BaRh4As2 (P4_2/mnm) | r2SCAN | states at the Fermi level 0.69 per eV per atom
V4W2Zn3C3 (C2/c) | r2SCAN | formation energy -0.3 eV per atom
La2Rh4AuSn3 (P-4m2) | r2SCAN | field gradient Vzz (La) 4.47 ×10²¹ V/m² | field gradient's asymmetry (La) 0.50 | quadrupole coupling size (La) 22.3 MHz | highest NQR line (La) 4.65 MHz
RbLi2BiCl6 (R-3) | r2SCAN shifted to the HSE06 gap with spin–orbit coupling | refractive index at long wavelengths 1.79 | electronic permittivity 3.20 | refractive index at 589 nm 1.85 | birefringence at long wavelengths 0.049 | birefringence at 589 nm 0.057 | Abbe number 16
K2NaLuF6 (Fm-3m) | r2SCAN | bulk over shear modulus 1.81 | longitudinal sound speed 4.37 km/s | transverse sound speed 2.46 km/s | mean sound speed 2.74 km/s | Debye temperature 323 K | minimum lattice thermal conductivity 0.81 W/(m K)
LaFe2Ni3 (P6/mmm) | r2SCAN | colour CIELAB (L*) 81 | colour CIELAB (a*) 1 | colour CIELAB (b*) -2 | colour CIELAB (C*) 2
RbGeIO6 (P312) | r2SCAN shifted to the HSE06 gap | onset of direct absorption at 1 per μm 5.20 eV | calculated onset above band gap 0.58 eV | onset of direct absorption at 10 per μm 5.47 eV | direct absorption at 589 nm 0.00 per μm | efficiency of an ideal solar cell 0.5 μm thick by direct absorption 0.0 %
ordered Sr0.8Ca0.2 (C2/m) | r2SCAN | mean Bader basin volume (Sr) 48.4 Å³ | mean Bader basin volume (Ca) 75.2 Å³
C10H22Cl2CuN2O8S2 (P-1) | r2SCAN+rVV10 | volume 9 Å³ per atom; vs lab value: volume 9.43 Å³/atom (100 K, diffraction)
TiVIrAl (F-43m) | r2SCAN with spin–orbit coupling | orbital moments (spins along a, Ti) 0.016 μB | orbital moments (spins along a, V) 0.032 μB | orbital moments (spins along a, Ir) -0.006 μB
HfGeSi (Cmcm) | r2SCAN | elastic constant (C44) 96.3 GPa | elastic constant (C55) 110 GPa | elastic constant (C66) 89.0 GPa
Y2Co14B (P4_2/mnm) | r2SCAN | electrons per atom (filled shells, Y 4d) 2.3 | band centre from the Fermi level (filled shells, Y 4d) -2.59 eV | electrons per atom (filled shells, Co 3d) 7.8 | band centre from the Fermi level (filled shells, Co 3d) -2.73 eV | electrons per atom (filled shells, B 2p) 2.8 | band centre from the Fermi level (filled shells, B 2p) -4.34 eV
PbZrGeO5 (C2/c) | r2SCAN | mean Bader charge (Pb) 1.47 e | mean Bader charge (Zr) 2.72 e | mean Bader charge (Ge) 2.46 e | mean Bader charge (O) -1.33 e
C7H10N6O8 (C2/c) | r2SCAN+rVV10 | distance to the next valence band 0.00 eV
Li4Tm3ScSe8 (R-3m) | r2SCAN | volume 22 Å³ per atom
Cu2HgSiTe2S2 (C2) | r2SCAN shifted to the HSE06 gap | calculated onset above band gap 0.10 eV | onset of direct absorption at 10 per μm 2.08 eV | direct absorption at 589 nm 11 per μm | efficiency of an ideal solar cell 0.5 μm thick by direct absorption 28.7 %
Yb2CdSb2 (Cmc21) | r2SCAN+rVV10 | volume 28 Å³ per atom; vs lab value: volume 28.87 Å³/atom (120 K, diffraction)
La2YGaO (P4/mmm) | r2SCAN | states at the Fermi level 0.63 per eV per atom
GdHPo (P-6m2) | r2SCAN | electrons per atom (filled shells, Po 6p) 4.4 | band centre from the valence band top (filled shells, Po 6p) -1.92 eV
C4H9NO3 (P2_12_12_1) | r2SCAN+rVV10 | hole mass (along a) 5.0 m_e | hole mass (along b) 11 m_e
Cu2CdI4 (P-42m) | r2SCAN+rVV10 | volume 32 Å³ per atom
AcPdI (R-3m) | r2SCAN+rVV10 | field gradient Vzz (Ac) -5.86 ×10²¹ V/m² | field gradient's asymmetry (Ac) 0.00 | field gradient Vzz (I) 0.29 ×10²¹ V/m² | field gradient's asymmetry (I) 0.00 | quadrupole coupling size (I) 4.87 MHz | highest NQR line (I) 1.46 MHz
Ca2Bi2O5 (P2_1/c) | r2SCAN shifted to the HSE06 gap | refractive index at 589 nm (nearly perpendicular to the bc plane) 2.23 | refractive index at 589 nm (along b) 2.30 | refractive index at 589 nm (at 4° from c) 2.45
ordered LaTe0.2S0.8 (Immm) | r2SCAN+rVV10 | interband ε2 (3 eV) 2.0 | interband ε2 (5 eV) 5.6